LDA predicts that TiAl2 (space group Cmmm, no. 65) (ε_biax = +1.5% in the (001) plane) has a calculated bandgap of 0.00 eV.

As measured, NaNbO3 (Pbcm) has a band gap of 3.4 eV (photoconductivity). optB86b-vdW predicts that ilmenite-type sodium niobate (space group R-3, no. 148) has a calculated bandgap of 4.07 eV.

PBE gives Nb2Ta3Ru3 (space group R-3m, no. 166) (external pressure of 3 GPa) a calculated bandgap of 0.00 eV.

HSE06@PBE gives SnGeSSe (space group Pm, no. 6) (ε_biax = +2% in the (001) plane) a calculated bandgap of 1.32 eV.

rev-vdW-DF2 predicts that Mo3O5Se4 (space group Amm2, no. 38) has a calculated bandgap of 0.00 eV.

PBE0@PBE gives In2GeSiO7 (space group Cm, no. 8) (ε_biax = +2.4% in the (010) plane) a calculated bandgap of 4.50 eV.

LDA gives PbGeSiO6 (space group P2) a calculated bandgap of 1.60 eV.

Experiment gives CaTiO3 (orthorhombic perovskite, Pnma) a band gap of 3.5 eV. HSE06 predicts that cubic calcium titanate (space group Pm-3m, no. 221) has a calculated bandgap of 3.34 eV.

rev-vdW-DF2 predicts that AlB5N4P2 (space group Cm, no. 8) has a calculated bandgap of 0.58 eV.

HSE06 predicts that TiPtS2Se2 (space group P2/m, no. 10) (at the lattice parameters of ZrPtS2Se2) has a calculated bandgap of 0.70 eV.

PBEsol gives TaNbCN (space group R-3m, no. 166) (R-3m ordered phase, 12% dissimilar pairs) a calculated bandgap of 0.00 eV.

PBE0@PBE predicts that Ba3ZrSn2O9 (space group Cmmm, no. 65) (ε_biax = -2.25% in the (001) plane) has a calculated bandgap of 4.65 eV.